Calculated properties

## TbMnO3 in Pnma
HSEsol results
remark: 4f levels left out
calculated E_g (direct): 2.98 eV
observed: smallest direct gap 1.7 eV (single crystal, 295 K, ellipsometry)

## Zn2MoO4(TeO3) in P21, single point on the r2SCAN geometry
QSGW results
calculated E_g (direct): 6.75 eV

## Ba2ZrS4 in I4/mmm, lattice parameters and atomic positions from r2SCAN+rVV10
an optimally tuned hybrid with spin-orbit coupling results
calculated E_g (direct): 1.87 eV

## α-Cd3P2, single point on the r2SCAN geometry
TASK results
calculated E_g (direct): 1.09 eV
observed: band gap 0.5 eV (bulk)

## PtSe2 in P-3m1
HSE06, corrected for spin-orbit coupling results
remark: it relaxed far from the starting structure
calculated E_g (direct): 1.72 eV

## NiWO4 in P2/c, on the r2SCAN+U structure
G0W0@r²SCAN+U results
calculated E_g (direct): 4.27 eV
observed: NiWO4 (P2/c): smallest direct gap 3.0 eV (nanostructure, UV-Vis-NIR absorbance)

## AgAlTe2 in I-42d
r²SCANh results
calculated E_g (direct): 2.25 eV
observed: band gap 2.2 eV (chalcopyrite)

## LaSbS2Br2 in P21/c
HSE06+D3 results
calculated E_g (direct): 3.00 eV

## gamma-Si3N4 in Fd-3m, on the r2SCAN structure
QSGW with the vertex results
calculated E_g (direct): 5.98 eV
observed: band gap 4.8 eV (cubic spinel, powder, soft X-ray absorption and emission spectroscopy)

## xenotime-type LuPO4
r²SCAN+D3 results
calculated E_g (direct): 6.94 eV
observed: band gap 8.3 eV

## CsGdZnTe3 in Cmcm, lattice parameters and atomic positions from r2SCAN+rVV10
LC-ωPBE results
calculated E_g (direct): 6.50 eV
observed: optical gap 2.13 eV (at an unstated temperature, by optical absorption, on a single crystal)

## orthorhombic SiP in Cmc21
HSE06+D3 results
calculated E_g (direct): 1.71 eV
observed: band gap 1.71 eV

## Ag5IO6 in R-3c, single point on the r2SCAN geometry
CAM-B3LYP results
calculated E_g (direct): 4.13 eV
observed: band gap 1.4 eV (optical)

## M'-YTaO4 in P2/c
HSEsol results
calculated E_g (direct): 6.14 eV
observed: YTaO4 (C2/c): optical gap 5.0 eV (single crystal, absorption edge from Tauc plots of polarized transmittance)

## beta-YF3
HSE06+D3 results
calculated E_g (direct): 10.33 eV

## LiCa3OsO6 in R-3c
B3LYP results
calculated E_g (direct): 2.90 eV

## TlBiS2 in R-3m
r²SCAN0 results
calculated E_g (direct): 1.74 eV
observed: band gap 0.4 eV

## wurtzite-derived ZnSiN2, single point on the r2SCAN geometry
an optimally tuned hybrid with spin-orbit coupling results
calculated E_g (direct): 5.75 eV

## Ba4Ge3S9Cl2 in P63
HSE06 results
calculated E_g (direct): 3.93 eV
observed: band gap 2.91 eV (hexagonal)

## zircon-type YbVO4
r²SCAN0 results
calculated E_g (direct): 5.68 eV
observed: band gap 3.79 eV (optical absorption)

## GaBr3 in P21/c
revPBE+D3 results
calculated E_g (direct): 3.16 eV

## 1:2 ordered perovskite Ba3MgTa2O9, single point on the r2SCAN geometry
CAM-B3LYP results
calculated E_g (direct): 8.21 eV

## TlBiTe2 in R-3m
r2SCAN results
calculated E_g (direct): 0.66 eV

## CsSc(SeO3)2 in Pnma, single point on the r2SCAN geometry
HSE06 with spin-orbit coupling results
calculated E_g (direct): 5.89 eV
observed: optical gap 5.2 eV (298 K, UV-vis diffuse reflectance)

## Pb4Ga4GeS12 in P-421c
r²SCAN, corrected for spin-orbit coupling results
calculated E_g (direct): 2.52 eV
observed: band gap 2.35 eV (optical spectrum)

## beta-Mg2Si, single point on the r2SCAN geometry
r²SCAN0 results
calculated E_g (direct): 3.45 eV
observed: smallest direct gap 2.27 eV (antifluorite, E0 transition at k = 0, tentative assignment, electroreflectance)

## beta-GaS in P63/mmc, on the r2SCAN+rVV10 structure
G0W0@PBE results
calculated E_g (direct): 2.86 eV
observed: smallest direct gap 3.05 eV

## orthorhombic perovskite NdScO3, single point on the r2SCAN geometry
LC-ωPBE results
remark: 4f levels left out
calculated E_g (direct): 11.71 eV
observed: NdScO3 (Pnma): band gap 5.52 eV (film, ellipsometry)

## Tl2Ba2CaCu2O8 in I4/mmm
PBE0 results
calculated E_g (direct): 2.50 eV

## beta-NaFeO2
BLYP results
calculated E_g (direct): 1.55 eV

## CsCl-type CsAu in Pm-3m, on the r2SCAN structure
QSGW with the vertex results
calculated E_g (direct): 3.52 eV

## hexagonal LaBr3
vdW-DF-cx results
calculated E_g (direct): 3.10 eV
observed: optical gap 5.4 eV (10 K, synchrotron luminescence excitation spectra)